DFT results

Compound; Symmetry; Case; observed; Functional; Remark; Result
trigonal ZnSiN2; P3m1, no. 156; nitrogen-site sulfur (next to 1 Si), substituted fraction x = 1/18; -; PBE+D4; -; "calculated widest band gap in the vicinity of the Fermi level 0.599 eV; calculated energy of the lowest unoccupied state relative to the highest occupied state 0.000 eV"
W2MoSi6; C222; (001) surface, 13.2 Å film; -; MACE-MPA-0+D3(BJ) (machine-learned potential); -; γ_surf 2.59 J/m²
rhombohedral Al7P4As3; R3m, no. 160; phosphorus-site tin (site 1 of 4), 25% Sn doping; -; PBE; doubtful; "total spin magnetic moment of the cell 0.306 μB; largest atomic spin magnetic moment 0.107 μB"
triclinic In6PAs5; P1, no. 1; neutral arsenic monovacancy (site 2 of 5), relative to the pure elements, supercell of 24 atoms; -; r2SCAN; -; defect formation energy 2.78 eV
rock-salt ScN; Fm-3m, no. 225; (110) face, slab thickness = 7.9 Å; -; PET-OMat-S (machine-learned potential); -; γ_surf 2.75 J/m²
trigonal ordered Cd0.5Zn0.5Se; P3m1, no. 156; (11-20) face, slab thickness = 6.2 Å; bulk Cd0.5Zn0.5Se (alloy, F-43m): band gap 2.1 eV (experimental value quoted from Adachi's 2009 compilation); GLLB-SC; -; calculated band gap 3.43 eV
cubic Te; Pm-3m, no. 221; -; Te (P3221): volume 33.77 Å³/atom (diffraction); PBE; -; average volume per atom 32.8 A^3/atom
h-MgO; P6_3/mmc, no. 194; -; MgO (rock salt, Fm-3m): band gap 7.7 eV; rSCAN; -; calculated minimum direct band gap 3.901 eV
WGeSi; I4mm; Zn substituting for Ge, 1 in 9; -; vdW-DF-cx; doubtful: it includes the strain energy of another functional's geometry; ΔE_sub 0.30 eV
cubic ordered Hf0.75Zr0.25N; Pm-3m, no. 221; -; -; PBE; -; "lattice parameter along the a axis 4.549 Å; crystal density 12.04 g/cm^3; mean nearest-neighbour (NN) spacing 2.275 Å; mean separation ⟨d⟩ between zirconium and its 6 closest neighbors 2.275 Å"
ScTe2Sb3Se; R3m; (11-20) surface, 10.4 Å film; -; PBEsol; doubtful: it includes the strain energy of another functional's geometry; γ_surf 0.30 J/m²
rhombohedral Zn5Mg2O7; R3m, no. 160; -; -; PBE; -; "calculated widest band gap in the vicinity of the Fermi level 1.079 eV; calculated energy of the lowest unoccupied state relative to the highest occupied state 1.079 eV"
monoclinic MoTaO4; P2_1/c, no. 14; -; -; PBE; -; average volume per atom 11.0 A^3/atom
monoclinic VTi5N6; C2/m, no. 12; (100) face, slab thickness = 6.3 Å; -; PBEsol; -; WF 2.92 eV
rhombohedral AlLaO3; -; aluminum-site germanium, substituted fraction x = 1/8; -; SevenNet-0 (machine-learned potential); -; ΔE_sub 4.66 eV
monoclinic ordered WSe0.5Te1.5; Pm, no. 6; -; -; PBE+D3(BJ); -; DOS within ~0.4 eV of EF 0.291 states/eV per atom
WS2; -; 2D sheet; -; AM05; doubtful; electron affinity 5.54 eV
trigonal ZnCdNF; P3m1, no. 156; (11-20) face, slab thickness = 6.8 Å; -; PBEsol; -; "mean nearest-neighbour (NN) spacing 2.028 Å; distance between the top and bottom atomic planes of the slab 5.449 Å; minimum interatomic distance 1.878 Å"
monoclinic LiH2N; C2, no. 5; nitrogen-site oxygen, substituted fraction x = 1/8; -; BLYP; -; "calculated widest band gap in the vicinity of the Fermi level 2.628 eV; calculated energy of the lowest unoccupied state relative to the highest occupied state 0.000 eV"
rock-salt MgS; Fm-3m; P substituting for S, 1 in 27; -; HSE06; -; "total spin magnetic moment of the cell 1 μB; largest atomic spin magnetic moment 0.286 μB"
rock-salt InN; Fm-3m; (001) surface, 4.6 Å film; -; PBE; -; DOS within ~0.2 eV of EF 0.103 states/eV per atom
rhombohedral Al2O3; R3m, no. 160; aluminum-site germanium (5-fold site), substituted fraction x = 1/14; -; LDA; doubtful: it includes the strain energy of another functional's geometry; ΔE_sub 6.81 eV
orthorhombic Ti8CN3; C222, no. 21; -; -; PBEsol; -; average volume per atom 12.5 A^3/atom
orthorhombic NbHf2N3; Immm, no. 71; -; -; PET-OMat-S (machine-learned potential); -; average volume per atom 11.5 A^3/atom
BiSbSeTe2; P2/m; sheet, 2 layers; -; PBE+D3; -; valence band maximum below the vacuum level 4.87 eV
orthorhombic ordered Sr2Mg0.5Zn0.5N2; Cmmm, no. 65; -; -; LDA+U; -; average volume per atom 18.5 A^3/atom
2H-SiC; P6_3mc, no. 186; (10-10) face, slab thickness 10.7 Å, H-passivated; -; HSE06@PBE; -; valence band maximum below the vacuum level 5.53 eV
hexagonal La2SSe2; P-6m2, no. 187; -; -; LDA+SOC; -; hole conductivity effective mass (directional harmonic mean) 0.427 m_0
NiAs-type BiPt; -; -; a = 4.315, c = 5.49 Å (NiAs type, powder, 298 K, X-ray diffraction); PBEsol; -; "lattice parameter along the a axis 4.366 Å; unit-cell edge length c 5.485 Å; crystal density 14.82 g/cm^3; mean nearest-neighbour (NN) spacing 2.806 Å; minimum interatomic distance 2.742 Å"
tetragonal Zr2CN; P4/nmm, no. 129; (100) face, slab thickness = 4.9 Å; -; SevenNet-0 (machine-learned potential); -; γ_surf 2.73 J/m²
tetragonal ordered PbSe0.5Te0.5; P4mm, no. 99; (110) face, slab thickness = 9.5 Å; -; LDA; doubtful: it includes the strain energy of another functional's geometry; γ_surf 0.30 J/m²
trigonal ordered In0.5Ga0.5N; P3m1, no. 156; neutral gallium monovacancy (site 3 of 3), cell size N_atoms = 36; -; WC; -; "total spin magnetic moment of the cell 2.998 μB; largest atomic spin magnetic moment 0.684 μB"